Calculated properties

In experiments on ScNbO4 (monoclinic wolframite-type, P2/c), the band gap is 4.8 eV (powder, UV-vis diffuse reflectance). Calculations on scandium orthoniobate (C2/c) with r2SCAN+D3(BJ)-ATM yield a calculated bandgap energy of 3.81 eV.

In the lab, MgMoO4 (C2/m) shows an optical gap of 4.97 eV (the energy at which the edge's Urbach tails converge, from 100 to 500 K, by optical absorption, on a single crystal). With hybrid DFT (HSE06), we obtain for wolframite-type magnesium molybdate (P2/c) a calculated bandgap energy of 4.07 eV.

Calculations on AgBaCrTe$_{3}$ (P2$_{1}$/m) with HISS yield a calculated bandgap energy of 0.56 eV.

Measurements on ZnSe (F-43m) find a band gap of 2.67 eV (300 K, direct). With hybrid DFT (HSE06), we obtain for zinc monoselenide (R3m) a calculated bandgap energy of 2.48 eV.

Calculations on the (11-20) surface of AuIn2Sn2Sb (R-3m) (5.4 Å film) with DFT (PBEsol) yield a calculated bandgap energy of 0.00 eV.

With HISS, we obtain for AsLa$_{2}$Se (C2/c) a calculated bandgap energy of 0.00 eV.

Calculations on the MnPt$_{2}$Sn$_{4}$ (10$\bar{1}$1) surface (R$\bar{3}$m) (11.1 Å film) with DFT (PBEsol) yield a calculated bandgap energy of 0.00 eV.

Calculations on a (001) thin film of AlAu$_{3}$Ga$_{2}$ (about 10 Å thick ({001} on the underlying tetragonal axes)) with HSE12 yield a calculated bandgap energy of 0.00 eV.

With DFT (PBEsol), we obtain for GeNi$_{6}$Sc$_{2}$ (C2/m) a calculated bandgap energy of 0.00 eV.

With HSE06+D3, we obtain for AlGaGe$_{2}$S$_{6}$ (P312) a calculated bandgap energy of 2.27 eV.

With hybrid DFT (HSE06), we obtain for AsPd$_{8}$Zn$_{2}$ (Immm) a calculated bandgap energy of 0.00 eV.

Calculations on the Bi$_{2}$OSc$_{4}$ (100) surface (I4/mmm) (10.7 Å film) with hybrid DFT (HSE06) yield a calculated bandgap energy of 0.00 eV.

With hybrid DFT (HSE06), we obtain for the Ru$_{4}$VZr$_{5}$ (110) surface (P4/mmm) (4.6 Å film) (remark: not the ground state; doubtful) a calculated bandgap energy of 0.00 eV.

Calculations on an atomically thin sheet of HfSe$_{2}$TaTe$_{2}$ (Cm) (2 layers) with HSE03 yield a calculated bandgap energy of 0.00 eV.

Calculations on Ta$_{3}$W$_{5}$ (P4/mmm) with HISS yield a calculated bandgap energy of 0.00 eV.

Calculations on the MgPd$_{4}$Sn$_{2}$Sr (11$\bar{2}$0) surface (R$\bar{3}$m) (6.8 Å film) with rev-vdW-DF2 yield a calculated bandgap energy of 0.00 eV.

With hybrid DFT (HSE06), we obtain for the AuMg$_{3}$Zn$_{2}$ (110) surface (P4/mmm) (4.7 Å film) a calculated bandgap energy of 0.00 eV.

In the lab, InPd2Zr (Fm-3m) shows a band gap of 0 eV (Heusler, a metal, no gap). Calculations on InPd$_{2}$Zr (Fm$\bar{3}$m) with hybrid DFT (HSE06) yield a calculated bandgap energy of 0.00 eV.

Calculations on the Ca$_{2}$Ni (001) surface (Cmcm) (4.0 Å film) with HISS yield a calculated bandgap energy of 0.00 eV.

Experiment gives LiLuF4 (I41/a) a band gap of 10.4 eV (scheelite, single crystal). Calculations on LiLuF4 (I41/a) with DFT (PBEsol) yield a calculated bandgap energy of 7.16 eV.

Experimentally, bulk In2S3 (β, I41/amd) has a band gap of 2.1 eV (indirect). With HISS, we obtain for the (010) surface of In2S3 (P21/m) (13.6 Å film) a calculated bandgap energy of 2.78 eV.

With hybrid DFT (HSE06), we obtain for the (11-20) surface of Ga3AlP2Sb2 (R3m) (8.2 Å film) a calculated bandgap energy of 1.53 eV.

Calculations on MgScZr$_{2}$ (P4mm) with hybrid DFT (HSE06) yield a calculated bandgap energy of 0.00 eV.

With DFT (r2SCAN), we obtain for Mo$_{4}$NbW$_{5}$ (P4/mmm) a calculated bandgap energy of 0.00 eV.